First-principles data

Compound; Symmetry; Case; measured; Theory; Remark; Result
GaRhMg4; No. 140; point defect Cd_Ga, 1 in 4; -; r2SCAN meta-GGA; doubtful; substitution energy 0.43 eV
AgPtF6; No. 148; neutral point defect Ag_Pt, 32-atom cell; -; HSEsol; -; DOS within ~0.4 eV of E_F 0.249 states/eV per atom
GaInCu2Se2Te2; No. 5; (100) face, 5.9 Å film; -; HSE06 hybrid DFT; -; computed direct band gap 1.690 eV
Al2LaBaO6; No. 225; point defect K_La, 1 in 4; -; r2SCAN+D3(BJ)-ATM; -; substitution energy 8.62 eV
Au2Sn3; R-3c; (11-20) surface, 10.9 Å film; -; r2SCAN meta-GGA; -; computed band gap E_g 0.00 eV
AgTi3Te6; No. 148; (11-20) face, 6.6 Å film; -; HSEsol; -; work function Φ 4.77 eV
In2SnSe; I-42d; (110) surface, 9.0 Å film; -; SCAN; -; ionization energy 4.66 eV
Ca3SiO; No. 74; point defect Cd_Ca (11-fold site), 16.7% Cd; undoped Ca3SiO (Imma): band gap = 0.87 eV (powder, diffuse reflectance); HSE06 hybrid DFT; -; "computed largest energy gap near the Fermi level 0.479 eV; computed electronic gap between occupied and empty levels 0.479 eV"
pyrite-type PbO2; Pa-3; Al substituting for Pb, 1 in 16; -; HSE06 hybrid DFT; doubtful: it includes the strain energy of another functional's geometry; substitution energy -3.29 eV
CrCa2PO7; No. 8; neutral point defect F_i, 33-atom cell; -; HISS; doubtful; computed largest energy gap near the Fermi level 2.102 eV
AgAuAl2O4; P-6m2; (11-20) surface, 4.3 Å film; -; HSE12s; -; computed direct band gap 1.833 eV
Be2HgZnTe4; P3m1; Bi substituting for Te (next to 1 Be and 3 Zn), 1 in 16; -; r2SCAN+D3(BJ)-ATM+SOC; doubtful: it includes the strain energy of another functional's geometry; substitution energy 1.83 eV
Fe6Pt2PdNi; P4mm; Ga substituting for Pt (site 2 of 2), 25% Ga; -; GGA-PBEsol; -; "DOS within ~0.4 eV of E_F 0.946 states/eV per atom; spin polarisation in the vicinity of the Fermi level -35.18 %; total spin moment per cell 33.86 μB; maximum spin magnetic moment on a single atom 2.817 μB"
ReNaO4; No. 88; (101) face, 9.8 Å film; -; MACE-MPA-0 (machine-learned potential); -; surface energy γ 0.18 J m⁻²
Nb2Co2GaAs; I-42d; -; -; r2SCAN meta-GGA; -; mean atomic volume 15.2 Å3/atom
ZnCd3S3Te; No. 160; point defect Cl_Te, 1 in 4; -; HSE06 hybrid DFT; -; "computed largest energy gap near the Fermi level 1.576 eV; computed electronic gap between occupied and empty levels 0.000 eV"
Hg2CdSe3; No. 9; (010) face, 13.0 Å film; -; r2SCAN meta-GGA; -; surface energy γ 0.26 J m⁻²
zircon-type VGdO4; -; point defect Zr_Gd, 1 in 6; -; r2SCAN meta-GGA; -; "total spin moment per cell 35.98 μB; maximum spin magnetic moment on a single atom 6.938 μB"
Cr5V; No. 65; (010) face, 6.0 Å film; -; r2SCAN meta-GGA; -; "nearest-neighbor distance averaged over all atoms 2.434 Å; height difference between the highest and lowest nuclei in the film 4.017 Å; smallest interatomic separation 2.406 Å"
SnAu4Mg2; No. 12; point defect Ga_Au (next to 8 Au and 6 Mg), 1 in 24; -; vdW-DF2; doubtful: it includes the strain energy of another functional's geometry; substitution energy -0.20 eV
Na2CsH2F; No. 71; (010) face, 11.5 Å film; -; HSE06 hybrid DFT; -; ionization energy 4.47 eV
MgSb2F8; -; neutral point defect V_Sb in a sheet, 33-atom cell; -; r2SCAN meta-GGA; -; ionization energy 7.69 eV
Al4Ga4NP7; No. 8; neutral point defect O_i, 32-atom cell, from the pure elements; -; DFT-LDA; doubtful: it includes the strain energy of another functional's geometry; formation energy -2.58 eV
FeGe2; No. 140; point defect Cu_Ge, 1 in 16; -; SevenNet-0 (machine-learned potential); -; substitution energy -0.24 eV